Crystal, Symmetry, System, Method, Remark, Result, observed
LuAlO3, R3m, -, LDA+U+SOC, -, computed minimum direct energy gap 4.308 eV, -
ZrNiGe, Pnma, +1% uniaxial strain along [100], DFT-PBEsol, -, density of electronic states g(E) within roughly 0.4 eV on either side of the Fermi level 0.477 states/eV per atom; strain energy Es 0.972 meV per atom; uniaxial stress (tension positive) 2.088 GPa, -
Al4W2Mo3, P-3m1, -, EAM (force field), without LO-TO splitting, highest phonon wavenumber at q = 0 (without LO–TO splitting) 293 cm-1, -
Y2HfZrRh12, I4/mmm, -, DFT-r2SCAN, -, ρ 11.14 g/cc; nearest-neighbor distance averaged over all atoms 2.749 Å; lattice parameter a 7.970 Å; c-axis length 7.896 Å; average distance from the Y site to its 12 nearest neighbors 2.846 Å, -
Zr2Se5S, Pm, -, HSE06+D3(BJ), -, computed minimum direct energy gap 1.411 eV, -
NaN3, C2/m, -, DFT-PBEsol, doubtful, V/N 14.4 Å³/atom, -
C15 YNi2, -, -, PET-OMat-S (machine-learned potential), -, lowest zone-centre optic mode frequency (negative when imaginary) 122.5 cm-1, -
ScTe, P6_3/mmc, +2% biaxial strain in the (0001) plane, LAK, -, V/N 27.0 Å³/atom, "unstrained ScTe (P63/mmc): volume 24.71 Å³/atom (293 K, diffraction)"
MnAl2PbO6, R3, -, DFT-PBEsol, not the ground state, bulk modulus K 177 GPa, -
NbVS2Se2, P-3m1, spins ferromagnetic, LDA (VWN), -, net spin moment 0.10 Bohr magnetons per atom, -
Cd7STe6, I-4m2, -, PBEsol+D3, -, computed minimum direct energy gap 0.609 eV, -
Al5N3PAs, C222, -, AM05, doubtful: it includes the strain energy of another functional's geometry, heat of formation -0.83 eV/atom, -
LuWO4, I4_1/a, -, optPBE-vdW, "doubtful: the average over energy may be far from the value at the Fermi level itself, and can even change the other way", density of electronic states g(E) within roughly 0.4 eV on either side of the Fermi level 0.583 states/eV per atom, -
PtNi6Cu, P4/mmm, -, DFT-r2SCAN, -, density of electronic states g(E) within roughly 0.2 eV on either side of the Fermi level 0.948 states/eV per atom; spin polarization ratio near the Fermi energy -67.35 %; polycrystalline shear modulus in the Voigt-Reuss-Hill approximation 96.76 GPa; Young's modulus E in the Hill approximation 252.2 GPa; elastic constant C11 301.1 GPa; elastic constant C12 169.9 GPa, -
NbFeSb, P6_3mc, -, SevenNet-0 (machine-learned potential), -, elastic constant C44 38.86 GPa; Voigt-Reuss-Hill Poisson ratio ν_VRH 0.389; vL (polycrystal) 4.752 km s⁻¹; S-wave velocity of the polycrystalline material 2.027 km s⁻¹; Debye temperature (elastic) 264.2 K, "NbFeSb (F-43m): Debye temperature 375 K (polycrystal, calorimetric, C/T vs T² fit below 11 K)"
NbNi2Al8, Immm, -, DFT-r2SCAN, -, V/N 14.8 Å³/atom, -
MoMg6, Fm-3m, -, DFT-HSE06, -, density of electronic states g(E) within roughly 0.2 eV on either side of the Fermi level 0.578 states/eV per atom, -
C12H10Cl2CdN2O4, P-1, -, DFT-PBEsol, doubtful: it includes the strain energy of another functional's geometry, heat of formation -0.42 eV/atom, -
BeGa2Te4, I-4, -1% biaxial strain in the (001) plane, GLLB-SC, -, orientationally averaged effective hole mass (harmonic average) 0.266 m_0, -
M'-YTaO4, P2/c, -, DFT-PBEsol, -, heat of formation -3.37 eV/atom, "formation enthalpy -2067 kJ/mol (M' monoclinic, powder, 298 K, oxide melt solution calorimetry with literature oxide enthalpies)"
AlB2, P6/mmm, +2% uniaxial strain along [11-20], DFT-r2SCAN, -, V/N 8.6 Å³/atom, -
C12H20CoN2O12, C2/m, at 1.5 GPa, HLE16, -, net spin moment 0.06 Bohr magnetons per atom, -
KVN2, Fd-3m, -, DFT-PBEsol, -, bulk modulus K 110 GPa, -
Hf2Mo2C3, R-3m, -, DFT-r2SCAN, -, heat of formation -0.33 eV/atom, -